Computed values

At the PBE+D3(BJ) level, TlGaSSe (#156) shows a formation energy from the elements of -0.37 eV/atom.
According to PBE+U, Na2VMo2O8 (#2) has a formation energy from the elements of -2.13 eV/atom.
According to DFT-PBEsol, beta-lithium orthophosphate has a formation energy from the elements of -2.47 eV/atom. Experiment gives it a formation enthalpy of -2096 kJ/mol (powder, 298.15 K, evaluated thermochemical data).
At the DFT-PBE level, ScTaCl8 (#3) (remark: doubtful: it includes the strain energy of another functional's geometry) shows a formation energy from the elements of -1.70 eV/atom.
According to MS2, TaVMoSi6 (#3) (remark: doubtful: it includes the strain energy of another functional's geometry) has a formation energy from the elements of -0.32 eV/atom.
At the PET-OMat-S (machine-learned potential) level, Cd3Zn3P4 (P-43m) shows a formation energy from the elements of 0.07 eV/atom.
At the WC level, ScInAlN3 (#12) (remark: doubtful: it includes the strain energy of another functional's geometry) shows a formation energy from the elements of -1.14 eV/atom.
According to DFT-PBE, B33 CuZr (remark: doubtful: it includes the strain energy of another functional's geometry) has a formation energy from the elements of -0.13 eV/atom.
At the DFT-PBEsol level, TiMoC2 (#25) shows a formation energy from the elements of -0.15 eV/atom.
According to DFT (r2SCAN), YSc2Ga2N5 (#160) has a formation energy from the elements of -1.26 eV/atom.
According to SCAN, AuAg (#166) (started as CuPt type) (remark: doubtful: it includes the strain energy of another functional's geometry) has a formation energy from the elements of -0.05 eV/atom. In experiments on Ag0.5Au0.5 (alloy, Fm-3m), the formation enthalpy is -0.95 kcal/mol (solid solution).
At the DFT-PBE level, CdZnSeTe (#156) shows a formation energy from the elements of -0.55 eV/atom.
According to PET-OMAD-S (machine-learned potential), SnTaGe2 (P3m1) has a formation energy from the elements of 0.60 eV/atom.
According to DFT-PBE, ScInGa2O6 (R3) (remark: doubtful: it includes the strain energy of another functional's geometry) has a formation energy from the elements of -2.10 eV/atom.
At the PBE+D3(BJ) level, InGa3SeS3 (#156) shows a formation energy from the elements of -0.64 eV/atom.
According to DFT (LDA), WReSTe3 (#156) (remark: doubtful: it includes the strain energy of another functional's geometry) has a formation energy from the elements of -0.08 eV/atom.
At the DFT-PBEsol level, a sheet of ZrSnSe4 shows a formation energy from the elements of -0.77 eV/atom.
According to DFT-PBE, MgVPBr (#25) (remark: doubtful: it includes the strain energy of another functional's geometry) has a formation energy from the elements of -0.37 eV/atom.
At the PBE+D3(BJ) level, TaSnS4 (#10) shows a formation energy from the elements of -0.81 eV/atom.
According to SevenNet-l3i5 (machine-learned potential), Pd3Au3Sn2 (#25) has a formation energy from the elements of -0.28 eV/atom.
According to SevenNet-l3i5+D3(BJ) (machine-learned potential), GdScF6 (P-3m1) has a formation energy from the elements of -3.99 eV/atom.
According to DFT-PBEsol, lanthanum yttriate (LaYO3) (#156) (remark: doubtful: it includes the strain energy of another functional's geometry) has a formation energy from the elements of -3.59 eV/atom.
According to rev-vdW-DF2, Cd2SeS (#123) has a formation energy from the elements of -0.54 eV/atom.
According to PET-OMat-S (machine-learned potential), Mn3PtAu2Sb3 (#156) has a formation energy from the elements of -0.12 eV/atom.